Simulation summary

According to DFT-PBEsol, Li8Au4Ga2AsP (Pm) has a density of 7.836 g/cm³, a mean distance to the nearest neighbour of 2.596 Å, a lattice constant a of 7.472 Å, a lattice constant b of 4.310 Å, a lattice constant c of 7.594 Å and a β of the conventional cell of 109.4 °.
According to MACE-MPA-0+D3(BJ) (machine-learned potential), θ-Al<sub>2</sub>O<sub>3</sub> has a volume of 9.5 Å³ per atom. As measured, it has a volume of 9.37 Å³/atom (diffraction).
According to PET-MAD-S 1.6 (machine-learned potential), Na<sub>3</sub>WN<sub>3</sub> (Cc, #9) has an energy of formation of -0.64 eV per atom. When it is measured, the formation enthalpy is -0.5311 eV/atom (high-temperature calorimetry).
According to DFT-PBE, a (010)-oriented surface of HfTiSi<sub>4</sub> (Amm2, #38) (thickness t = 3.6 Å) has a density of states within about 0.2 eV of the Fermi level of 0.931 states/eV per atom.
According to DFT (LDA), a neutral vacant O site (site 2 of 5) in H<sub>5</sub>As<sub>3</sub>O<sub>10</sub> (P-1, #2) (36-atom host supercell, chemical potentials taken from the elemental phases) (remark: doubtful: it includes the strain energy of another functional's geometry) has a defect formation energy of 3.35 eV.
At the DFT-PBEsol level, a (100)-oriented surface of Ge<sub>5</sub>Si (Imm2, #44) (H-terminated 8.0 Å slab) shows an electron affinity of 3.37 eV.
At the DFT-PBEsol level, the (11-20) surface of ZrSiC2 (R3m) (4.9 Å film) shows a work function of 3.63 eV.
At the rev-vdW-DF2 level, Mn at the Zn position in Cd<sub>2</sub>ZnS<sub>3</sub> (P3m1, #156) (1/4 substitution) (remark: doubtful: it includes the strain energy of another functional's geometry) shows a substitution energy of 0.60 eV.
At the MACE-MPA-0+D3(BJ) (machine-learned potential) level, H<sub>5</sub>As<sub>2</sub>PO<sub>10</sub> (P-1, #2) shows an energy of formation of -1.40 eV per atom.
At the DFT (LDA) level, a (10-11)-oriented surface of SnSb<sub>2</sub>S<sub>2</sub>Te<sub>2</sub> (R-3m, #166) (thickness t = 10.6 Å) shows a density of states within about 0.2 eV of the Fermi level of 0.190 states/eV per atom.
According to DFT-PBEsol, Ta<sub>4</sub>NbVN<sub>6</sub> (P-6, #174) has a volume of 10.9 Å³ per atom.
According to EAM (force field), a (110)-oriented surface of CoPtPdNi (P4mm, #99) (thickness t = 5.6 Å) has a surface energy of 2.11 J/m².
According to DFT-PBEsol, a neutral vacant N site (site 2 of 3) in GaAl<sub>5</sub>N<sub>3</sub>As<sub>3</sub> (P3m1, #156) (supercell size: 48 atoms) has a density of states within about 0.4 eV of the Fermi level of 0.166 states/eV per atom.
At the DFT-PBEsol level, a (101)-oriented surface of β-BaZn<sub>2</sub>As<sub>2</sub> (thickness t = 11.7 Å) shows an electron affinity of 4.11 eV.
At the SevenNet-0 (machine-learned potential) level, CrNb<sub>2</sub>CN<sub>2</sub> (Imm2, #44) (remark: without LO-TO splitting) shows a top optical phonon of 562 cm⁻¹.
At the rVV10 level, Sb at the Pb position in massicot (PbO) (1/16 substitution) shows a lattice constant a of 5.873 Å, a lattice constant b of 5.535 Å, a lattice constant c of 4.851 Å, a mean distance from the doped site to its 4 nearest neighbours of 2.165 Å and a change in volume per atom of -1.462 %.